Simulation summary

ScTlMo2O8 (P-3m1), +2.4% axial strain in the [0001] direction; DFT-LDA; theoretical smallest direct gap: 3.540 eV
NiSb2 (Pnnm), +1.6% biaxial strain in the (010) plane; r2SCAN meta-GGA; lattice constant a: 5.294 Å; lattice constant b: 6.262 Å; lattice constant c: 3.919 Å; density: 7.726 g/cm³; mean distance to the nearest neighbour: 2.545 Å; shortest distance from Sb to its first shell of neighbours: 2.545 Å [measured: NiSb2 (Pnnm): a = 5.184, b = 6.318, c = 3.481 Å (diffraction, on the paper's own axes); unstrained NiSb2 (nisbite, Pnnm): density = 8 g/cm³ (calculated from X-ray cell)]